DFT results

SevenNet-l3i5 (machine-learned potential) predicts that CsLiTeO4 (space group F-43m) has a G_Hill of 10.00 GPa, an E_Hill of 26.54 GPa, a single-crystal elastic constant C11 of 31.90 GPa, a single-crystal elastic constant C12 of 22.43 GPa, a single-crystal elastic constant C44 of 16.41 GPa and an isotropic Poisson ratio (VRH) of 0.327.
DFT-r2SCAN gives Sc4As3Te (space group Cmmm, no. 65) a formation energy from the elements of -1.57 eV per atom.
DFT-HSE06 gives Ba2GaNbO6 (space group Fm-3m) (-1.5% biaxial strain in the (111) plane) a calculated minimum direct band gap of 4.828 eV.
rev-vdW-DF2 gives Pb4CdSTe4 (space group R3m, no. 160) (+2.4% shear strain between [11-20] and [1-100]) a strain energy per atom of 0.959 meV per atom and a shearing stress of 0.391 GPa.
v2-sregTM predicts that MnSnAl (space group P42/mmc, no. 131) (on the lattice of MnGaAl) has a DOS within ~0.2 eV of E_F of 0.509 states/eV per atom, a spin polarization ratio near the Fermi energy of 23.45 % and a largest on-site spin moment of 1.510 μB.
DFT (LDA) predicts that W3Te (space group Pm-3n, no. 223) has an average volume per atom of 16.6 A^3/atom.
PBE0 predicts that Ag2CdSiTe4 (space group I-42m, no. 121) (on the lattice of Ag2ZnSiTe4) has a calculated minimum direct band gap of 1.844 eV.
r2SCAN+rVV10 predicts that Ge5C (space group P3m1, no. 156) has an average volume per atom of 19.2 A^3/atom.
revTPSS predicts that Sn3Ge2C (space group I-4m2) (+2% uniaxial strain along [001], other dimensions held) has a DOS within ~0.2 eV of E_F of 0.168 states/eV per atom.
PET-OMat-S (machine-learned potential) gives BaCu2Al (space group P63/mmc, no. 194) a bulk modulus K of 46 GPa.
MVS gives RbKPdBr4 (space group Pmmm, no. 47) a calculated minimum direct band gap of 1.406 eV.
DFT-PBEsol gives 10H-SiC (space group P3m1, no. 156) (+1% uniaxial strain along [0001], other dimensions held) (remark: without LO-TO splitting) a highest optical phonon frequency at Γ of 925 cm-1. Experimentally, unstrained SiC (3-layer polytype, F-43m) has a highest zone-centre phonon of 795 cm⁻¹ (Raman).